Calculated properties

- MoP (space group Fm-3m): GGA-PBEsol DOS near E$_{F}$ (about ±0.2 eV) 1.210 states/eV per atom, Fermi velocity averaged over the Fermi surface 3.892 10⁵ m/s, total energy with respect to the WC structure type 702.0 meV/atom
- tetragonal MgRh$_{2}$In (space group P4/mmm): GGA-PBEsol intrinsic resistivity at 300 K 4 μΩ·cm
- A15 V$_{3}$Sn (space group Pm$\bar{3}$n), under biaxial strain of +1% in the (001) plane: HSE12 V/N 15 A^3/atom [experiment: unstrained V3Sn (Pm-3n): volume 14.99 Å³/atom (diffraction)]
- trigonal CaAgCl$_{3}$ (space group P$\bar{3}$1m): GGA-PBEsol elastic stiffness c33 21.56 GPa, elastic stiffness c44 2.52 GPa, ν$_{H}$ 0.381, v$_{L}$ (polycrystal) 2.838 km s⁻¹, polycrystalline transverse sound velocity 1.244 km s⁻¹, θ$_{D}$ from elastic constants 141.8 K
- monoclinic Ag$_{3}$TiF$_{7}$ (space group Cm), constrained to the Ag$_{3}$HfF$_{7}$ lattice: r²SCAN computed smallest direct gap 2.329 eV
- orthorhombic TiSi$_{3}$C$_{4}$ (space group Amm2), under biaxial strain of -1% in the (001) plane: r²SCAN (remark: without LO-TO splitting) highest optical phonon frequency at Γ 839 1/cm
- orthorhombic Cu$_{2}$ZnGeTe$_{2}$S$_{2}$ (space group Fmm2): BEEF-vdW formation energy -0.3 eV atom⁻¹
- orthorhombic SrLaAgSe$_{3}$ (space group Cmcm): r²SCAN (remark: without LO-TO splitting) highest optical phonon frequency at Γ 175 1/cm
- SrPtSn2Si (space group I4mm): PET-OMat-S (machine-learned potential) (remark: without LO-TO splitting) highest optical phonon frequency at Γ 354 1/cm
- tetragonal K$_{2}$PtH$_{4}$ (space group I4/mmm): MS2 V/N 18 A^3/atom
- trigonal Pd$_{2}$Ga$_{3}$ (space group P$\bar{3}$m1): SG4 (remark: without LO-TO splitting) highest optical phonon frequency at Γ 225 1/cm
- cubic CdZnAl$_{4}$O$_{8}$ (space group F$\bar{4}$3m): PET-OMAD-S (machine-learned potential) (remark: without LO-TO splitting) highest optical phonon frequency at Γ 809 1/cm
- Mn4Zn3GaGe4 (space group Amm2): LDA computed band gap 0.0 eV
- trigonal CsKAg$_{2}$Te$_{2}$ (space group P$\bar{3}$m1), constrained to the CsKNa$_{2}$Te$_{2}$ lattice: revPBE0+SOC computed band gap 2.0 eV
- tetragonal Mn$_{4}$Pd$_{3}$Cu (space group P4/mmm): PET-OMat-S (machine-learned potential) (remark: not the ground state) elastic stiffness c44 79.49 GPa, ν$_{H}$ 0.375
- YAuAl2 (space group Cmcm): GGA-PBEsol wavenumber of the lowest-lying optical phonon at the Brillouin zone centre (negative if imaginary) 80.13 1/cm, λ$_{ep}$ 0.225, electron mean free path at 300 K 12.57 nm